First-principles data

| Formula | Space group | Case | Method | Remark | Result | experiment |
|---|---|---|---|---|---|---|
| intermetallic Zr4CoPt | #124 | (101) slab, film thickness 8.3 Å | DFT-PBEsol | - | specific surface energy 1.96 J/m2 | - |
| intermetallic SrZnGa2 | #63 | (001) slab, film thickness 10.1 Å | DFT-PBEsol | - | specific surface energy 0.99 J/m2 | - |
| intermetallic Au8AgIn2 | #71 | (001) slab, film thickness 11.8 Å | WC | - | electron work function 4.47 eV | - |
| Au3Al2 | R-3m | - | DFT-PBEsol | without LO-TO splitting | highest optical phonon frequency at Γ 315 cm⁻¹ | - |
| mercury chromium selenide (HgCr2Se4) | #227 | neutral selenium-on-mercury antisite (Se_Hg), 28-site supercell, all Δμ = 0 relative to the elemental phases | DFT-PBEsol | - | formation energy E_f 1.18 eV | - |
| intermetallic Pt7Cu | #225 | - | DFT-HSE06 | - | N(E) within ~0.4 eV of EF 0.845 states/eV per atom | - |
| Zr4GeP2 | #11 | - | DFT-r2SCAN | - | N(E) within ~0.4 eV of EF 0.450 states/eV per atom | - |
| intermetallic VNi | #62 | niobium-on-vanadium substitution (Nb_V) (10-fold site), 1-in-16 replacement | PET-MAD-S 1.6 (machine-learned potential) | - | ΔE_sub 0.12 eV | - |
| intermetallic Rh4Ni | #12 | - | PBEsol+SOC | - | calculated VBM–CBM gap 0.00 eV | - |
| platinum copper arsenide (Pt6Cu5As) | #71 | neutral platinum-on-copper antisite (Pt_Cu) (site 1 of 3), 36-site supercell, all Δμ = 0 relative to the elemental phases | r2SCAN+SOC | doubtful: it includes the strain energy of another functional's geometry | formation energy E_f 0.26 eV | - |
| intermetallic NiGaSn | #216 | neutral tin self-interstitial (Sn_i), simulation box of 24 atoms | DFT (LDA) | - | N(E) within ~0.4 eV of EF 0.362 states/eV per atom | - |
| magnesium zinc cadmium sulfide (Mg4Zn3CdS8) | #1 | - | DFT-r2SCAN | - | hole effective mass (harmonic mean over directions) 0.590 m0; MgCdS2–MgZnS2 mixing energy (Cm endmembers as reference) 3.024 meV atom⁻¹ | - |
| intermetallic NbPt | - | (100)-oriented film, ~9 Å thick | optB88-vdW | - | N(E) within ~0.2 eV of EF 1.042 states/eV per atom | - |
| rubidium hafnium fluoride (Rb2HfF6) | #164 | calcium-on-rubidium substitution (Ca_Rb), 1-in-6 replacement | DFT-r2SCAN | - | calculated largest energy gap near the Fermi level 6.912 eV; calculated energy separation between the highest filled and lowest empty states 0.000 eV | - |
| ScOCl | - | tellurium-on-chlorine substitution (Te_Cl) in a sheet, 1-in-8 replacement | rSCAN | - | net μ_spin per cell 1 Bohr magnetons; largest local magnetic moment (spin contribution) 0.465 Bohr magnetons | - |
| orthorhombic SrZrO3 | #62 | - | PET-MAD-S 1.6 (machine-learned potential) | - | V/N 13.9 A^3/atom | volume 13.79 Å³/atom (diffraction) |
| Pd3AuBi6Sb2 | R-3 | (0001) surface, 7.9 Å film | r2SCAN+SOC | doubtful: it includes the strain energy of another functional's geometry | specific surface energy 0.42 J/m2 | - |
| vanadium molybdenum oxide (VMoO5) | #85 | manganese-on-molybdenum substitution (Mn_Mo), 1-in-4 replacement | DFT-HSE06 | doubtful: it relaxed to a cell whose proportions differ from the given one's by over 8% | N(E) within ~0.4 eV of EF 0.063 states/eV per atom; spin polarization near the Fermi level -97.29 %; net μ_spin per cell 3 Bohr magnetons; largest local magnetic moment (spin contribution) 3.160 Bohr magnetons | - |
| intermetallic Ta4Nb3 | #166 | (0001) slab, film thickness 19.8 Å | DFT-PBEsol | - | electron work function 4.05 eV | - |
| Ga5AlN3Sb3 | #8 | neutral aluminum-on-antimony antisite (Al_Sb) (site 2 of 2), 36-site supercell, all Δμ = 0 relative to the elemental phases | DFT-PBEsol | - | formation energy E_f 1.44 eV | - |
| hafnium zirconium vanadium nitride (Hf3Zr2VN6) | #99 | neutral vanadium-site vacancy (v_V), simulation box of 48 atoms | PBEsol+DMFT | not the ground state | maximum PM-phase persistent d-shell moment 2.358 Bohr magnetons; highest instantaneous on-site magnetic moment of the d electrons 2.674 Bohr magnetons | - |
| intermetallic HfNi2ZnAl4 | #139 | neutral nickel-on-zinc antisite (Ni_Zn), 32-site supercell, all Δμ = 0 relative to the elemental phases | SevenNet-0 (machine-learned potential) | - | formation energy E_f -0.17 eV | - |
| intermetallic Pt2AgCu4 | #160 | (11-20) slab, film thickness 6.7 Å | r2SCAN+D3(BJ) | - | specific surface energy 2.24 J/m2 | - |
| anti-B-sesquioxide-type Mg3N2 | C2/m | (100) surface, 15.3 Å film | TASK | - | ionization potential 3.83 eV | - |